Benchmark for K4SiO4 (P21/c)

Volume: expt.: 17.59 Å³/atom (diffraction) | calculated: r²SCAN 17.47 Å³/atom; r2SCAN+rVV10 17.05 Å³/atom